Be₃ZnO₄ (beryllium zinc oxide) (space group Amm2) / PBE / lattice constant a 2.799 Å / length of lattice vector b 6.794 Å / cell length c 7.273 Å / ρ 3.756 g/cc / ⟨d_NN⟩ 1.669 Å / shortest interatomic distance 1.592 Å
TiNb3Al2C2 (space group P3m1), B substituting for C (next to 3 Nb and 3 Ti), 1 in 8 / PBE / lattice constant a 3.108 Å / cell length c 13.92 Å / average distance from the dopant site to its 6 nearest neighbors 2.194 Å / relative change in mean atomic volume 0.710 %
Pt2CuAl (space group P4/mmm), Pb substituting for Pt, 1 in 16 / LDA / lattice constant a 3.917 Å / cell length c 3.575 Å / average distance from the dopant site to its 12 nearest neighbors 2.780 Å / relative change in mean atomic volume 2.518 %
ordered Hf₀.₅Ti₀.₅Ge (space group Pmma), zirconium dopant on a hafnium site, Zr doping level: 25% / PBEsol / lattice constant a 7.568 Å / length of lattice vector b 3.799 Å / cell length c 4.716 Å / average distance from the dopant site to its 12 nearest neighbors 2.916 Å / relative change in mean atomic volume 0.242 %
Fe (space group Fm3̄m) / PBEsol (remark: doubtful) / lattice constant a 3.403 Å / ρ 9.415 g/cc / ⟨d_NN⟩ 2.406 Å / shortest interatomic distance 2.406 Å; vs measured: Fe (Fm-3m): a = 3.577 Å (nanostructure); Fe (phase not stated): density 7900 kg/m³ (100 K)
Cu₂BiSbS₄ (space group Pmn2₁), magnesium dopant on an antimony site, substituted fraction x = 1/4 / PBEsol / lattice constant a 3.829 Å / length of lattice vector b 6.141 Å / cell length c 13.91 Å / average distance from the dopant site to its 3 nearest neighbors 2.495 Å / relative change in mean atomic volume -0.645 %
MgCNi₃ (space group Pm3̄m) / PBEsol / lattice constant a 3.774 Å; vs measured: a = 3.811 Å (295 K, time-of-flight neutron powder diffraction)
ilmenite-type LiAsO₃, tin dopant on an arsenic site, Sn doping level: 25% / PBE / lattice constant a 5.019 Å / cell length c 14.60 Å / average distance from the dopant site to its 6 nearest neighbors 2.065 Å / relative change in mean atomic volume 5.950 %
YScIn₂N₄ (yttrium scandium indium nitride) (space group P4/mmm) / PBEsol / lattice constant a 3.304 Å / cell length c 9.324 Å
Si₅C₃ (space group Pm), arsenic dopant on a silicon site (site 4 of 5), substituted fraction x = 1/20 / r2SCAN / lattice constant a 5.702 Å / length of lattice vector b 3.211 Å / cell length c 5.881 Å / mean dopant–nearest-neighbour distance 1.951 Å / relative change in mean atomic volume 0.862 %
CuCo₂S₄ (copper cobalt sulfide) (space group Fd3̄m) / PBE / lattice constant a 9.479 Å / ρ 4.830 g/cc / ⟨d_NN⟩ 2.255 Å / average distance d_avg from Cu to the 4 nearest atoms 2.266 Å; vs measured: a = 9.477 Å (cubic), density 4.85 g/cm³ (carrollite)
intermetallic W₄Mo₃ (space group I4/mmm) / r2SCAN / lattice constant a 3.161 Å / cell length c 22.12 Å / ρ 15.38 g/cc / ⟨d_NN⟩ 2.735 Å / shortest interatomic distance 2.734 Å